Formula	Space group	Case	Functional	Remark	Result	experimental value
orthorhombic TeAsCl	Cmc2$_{1}$, #36	-	rVV10	-	volume 28 Å³ per atom	-
tetragonal NiGe	P4/nmm, #129	(001) face, film thickness 14.4 Å	r2SCAN meta-GGA	-	surface energy 1.4 J/m²	-
YZrZn2	P4/mmm	(110) surface, 7.2 Å film	r2SCAN meta-GGA	-	mean distance to the nearest neighbour 2.877 Å; distance between the film's outermost nuclei 5.367 Å; shortest distance between two atoms 2.798 Å	-
Ti2MoSb	P4/mmm	(110) surface, 9.6 Å film	HSE06 hybrid DFT	-	density of states within about 0.2 eV of the Fermi level 0.528 states/eV per atom	-
tetragonal Pt$_{2}$CuAl	P4/mmm, #123	point defect Ca$_\text{Pt}$, 1 of 16 replaced	DFT (PBEsol)	-	density of states within about 0.4 eV of the Fermi level 0.251 states/eV per atom	-
tetragonal HfRuPdGa	I$\bar{4}$m2, #119	-	optB88-vdW	doubtful: it includes the strain energy of another functional's geometry	energy of formation -0.7 eV per atom	-
CoPt2	I41/amd	(001) surface, 11.4 Å film	DFT (PBEsol)	-	density of states within about 0.2 eV of the Fermi level 1.394 states/eV per atom; spin polarisation near the Fermi level -55.65 %; largest spin moment on one atom 2.069 μB	-
hexagonal Ti$_{2}$GaN	P6$_{3}$/mmc, #194	-	r2SCAN+D3(BJ)	-	density of states within about 0.4 eV of the Fermi level 0.406 states/eV per atom	-
AuCu3-type YbPd$_{3}$	-	-	HSE06 hybrid DFT	-	volume 18 Å³ per atom	volume = 17.04 Å³/atom (diffraction)
tetragonal Ta$_{4}$FeP	P4/mcc, #124	point defect Fe$_\text{Ta}^{0}$, 24-atom supercell	DFT-LDA	-	density of states within about 0.4 eV of the Fermi level 0.869 states/eV per atom; spin polarisation near the Fermi level -2.99 %; net spin moment of the cell 1.081 μB; largest spin moment on one atom 1.457 μB	-
Ni2Cu3Al3	P-62m	Zn substituting for Al, 1 in 9	r2SCAN meta-GGA	-	density of states within about 0.4 eV of the Fermi level 0.317 states/eV per atom	-
Sr4Ti4O11	Pmm2	-	r2SCAN meta-GGA	-	energy of formation -3.3 eV per atom	-
trigonal Ag$_{4}$CuIn	P3m1, #156	-	vdW-DF2	-	density of states within about 0.2 eV of the Fermi level 0.250 states/eV per atom	-
tetragonal Rh$_{5}$CuAl$_{4}$	P4/mmm, #123	(110) face, film thickness 4.2 Å	DFT (PBEsol)	-	surface energy 2.3 J/m²	-
Co2FeSi	Fm-3m	Mg substituting for Fe, 1 in 8	DFT (PBEsol)	-	lattice constant a 5.563 Å; mean distance from the doped site to its 8 nearest neighbours 2.466 Å; change in volume per atom 0.829 %	-
cubic MnAl$_{12}$	Im$\bar{3}$, #204	point defect Sn$_\text{Al}$, 1 of 24 replaced	DFT (PBEsol)	-	density of states within about 0.4 eV of the Fermi level 0.316 states/eV per atom	-
VMo3	-	(010) film, about 9 Å thick ({110} on the underlying cubic axes), with Ta for the outermost V	optB88-vdW	-	density of states within about 0.2 eV of the Fermi level 0.718 states/eV per atom	-
trigonal HfNbTe$_{4}$	P$\bar{3}$m1, #164	point defect Bi$_\text{Nb}$, 1 of 4 replaced	r2SCAN+D3(BJ)	-	lattice constant a 3.947 Å; lattice constant c 13.42 Å; mean distance from the doped site to its 6 nearest neighbours 3.007 Å; change in volume per atom 5.192 %	-
Ba3Au2Ge4	-	(001) film, about 9 Å thick (on the ordered crystal's own axes), with Ca for the outermost Ba	DFT (PBEsol)	-	work function 3.9 eV	-
triclinic BaRhPdBi$_{2}$	P$\bar{1}$, #2	point defect Sb$_\text{Bi}$ (5-fold site), 1 of 12 replaced	DFT (PBEsol)	-	density of states within about 0.4 eV of the Fermi level 0.588 states/eV per atom	-
trigonal LuAuIn	P31m, #157	point defect Ga$_\text{Au}$ (next to 3 In and 6 Lu), 1 of 9 replaced	r2SCAN meta-GGA	-	lattice constant a 7.504 Å; lattice constant c 4.034 Å; mean distance from the doped site to its 9 nearest neighbours 2.978 Å; change in volume per atom 0.319 %	-
Y5N	R-3m	(11-20) surface, 6.9 Å film	WC	-	surface energy 1.4 J/m²	-
monoclinic In$_{3}$PAs$_{2}$	Pm, #6	-	r2SCAN+D4	-	computed band gap 0.4 eV	In3PAs2 (alloy, F-43m): band gap = 0.7 eV (0 K, transmission edge and photoluminescence)
hexagonal CaZnGe	P6$_{3}$/mmc, #194	-	r2SCAN+SOC	-	density of states within about 0.2 eV of the Fermi level 0.193 states/eV per atom	-
hexagonal Ti$_{4}$InSnC$_{2}$	P$\bar{6}$m2, #187	(11$\bar{2}$0) face, film thickness 7.8 Å	r2SCAN meta-GGA	-	work function 3.6 eV	-
tetragonal SrMnIrP$_{2}$	I$\bar{4}$m2, #119	-	mBEEF	-	density of states within about 0.2 eV of the Fermi level 0.517 states/eV per atom	-
IrNiSn4	P4/mmm	(101) surface, 10.9 Å film	r2SCAN meta-GGA	-	density of states within about 0.2 eV of the Fermi level 0.289 states/eV per atom	-
monoclinic Co$_{2}$Pd$_{2}$Ni$_{5}$	C2/m, #12	-	EAM (force field)	-	shear modulus (Hill average) 59.48 GPa; Young's modulus (Hill average) 159.0 GPa; highest zone-centre vibration of the computed cell 267.2 cm⁻¹; Poisson's ratio (Hill average) 0.337; longitudinal speed of sound in a polycrystal 5.004 km/s; transverse speed of sound in a polycrystal 2.484 km/s	-
HfZrFe2Cu	Cc	-	HSE06 hybrid DFT	doubtful: it includes the strain energy of another functional's geometry	energy of mixing from Zr2Fe2Cu and Hf2Fe2Cu in the C2/c structure -0.021 meV/atom	-
monoclinic Sb$_{6}$SSe$_{3}$Te$_{5}$	Cm, #8	-	SevenNet-0+D3(BJ) (machine-learned potential)	-	volume 29 Å³ per atom	-
GaAl4PSb4	Imm2	(100) surface, 8.5 Å film	HSE06 hybrid DFT	-	computed smallest direct gap 1.504 eV	-
rhombohedral BiAlF$_{6}$	R$\bar{3}$, #148	point defect Kr$_\text{i}^{0}$, 32-atom supercell	r2SCAN meta-GGA	-	largest shift of a host atom 0.896 Å	-